First-principles data

Task: estimate the HISS result for V_C⁰ (site 2 of 2) in Nb2CN (space group #156) (32-atom cell).
Answer: density of states within about 0.4 eV of the Fermi level 0.308 states/eV per atom

Task: estimate the HSE06 result for a (001)-oriented surface of ruthenium palladium nickel germanide RuPd2NiGe2 (space group #137) (19.1 Å film).
Answer: density of states within about 0.2 eV of the Fermi level 0.526 states/eV per atom

Task: estimate the HSE06 result for Cu_Rh in Ta-Rh-Zn compound TaRh2Zn (space group #139) (1 in 16).
Answer: substitution energy 2.14 eV

Task: estimate the PBEsol+SOC result for a (110)-oriented surface of V-Pd-Ag compound VPd2Ag (space group #123) (3.9 Å film) (remark: doubtful: it includes the strain energy of another functional's geometry).
Answer: surface energy 1.93 J/m²

Task: estimate the PBEsol result for a (001)-oriented surface of Ca-Mg-Pd compound CaMg4Pd2 (space group #136) (6.6 Å film).
Answer: work function 3.70 eV

Q: What does WC give for Si_Te in B3 magnesium telluride (1 in 16)?
A: The computed widest gap near the Fermi level is 1.579 eV and the computed gap between filled and empty levels is 0.000 eV.
When undoped MgTe (F-43m) is measured, the band gap is 3.5 eV (quoted in the Experimental column of Table 1).

Q: What does HISS give for Y_Zr (6-fold site) in Zr3AlC2 MAX phase (space group #194) (1 in 18)?
A: The density of states within about 0.4 eV of the Fermi level is 0.214 states/eV per atom.

Q: What does r²SCAN0 give for chalcopyrite copper aluminium disulphide?
A: The computed widest gap near the Fermi level is 4.116 eV and the computed gap between filled and empty levels is 4.116 eV.
When CuAlS2 (I-42d) is measured, the band gap is 3.5 eV (optical absorption and thermoreflectance).

Q: What does LDA give for a (101)-oriented surface of titanium gallium nitride Ti3GaN (space group #127) (13.5 Å film)?
A: The work function is 3.42 eV.

Task: estimate the SG4 result for V_N⁰ (site 3 of 3) in Hf3CN2 (space group #123) (48-atom cell, from the pure elements) (remark: doubtful: it includes the strain energy of another functional's geometry).
Answer: formation energy 3.69 eV

Task: estimate the LAK result for the strontium magnesium palladium phosphide SrMgPd5P2 (space group #123).
Answer: density of states within about 0.4 eV of the Fermi level 0.304 states/eV per atom

Q: What does PBEsol give for the Sc-Sn-Bi compound Sc5SnBi4 (space group #87)?
A: The computed band gap is 0.00 eV.

Q: What does PBEsol give for V_C⁰ in Ge5Si2C (space group #8) (32-atom cell, from the pure elements)?
A: The formation energy is -1.23 eV.

Task: estimate the HSE06 result for In3Al2NP4 (space group #8).
Answer: computed widest gap near the Fermi level 0.818 eV and computed gap between filled and empty levels 0.818 eV

Q: What does PBEsol give for In_As⁰ (site 2 of 2) in InAl4As2Sb3 (space group #8) (30-atom cell, from the pure elements)?
A: The formation energy is 2.68 eV.

Q: What does PET-OMat-S (machine-learned potential) give for the Y-Fe-Ga compound Y3Fe4Ga4 (space group #217)?
A: The shear modulus (Hill average) is 36.10 GPa, the Young's modulus (Hill average) is 94.02 GPa, the elastic constant C11 is 127.9 GPa, the elastic constant C12 is 54.91 GPa, the elastic constant C44 is 35.84 GPa and the Poisson's ratio (Hill average) is 0.302.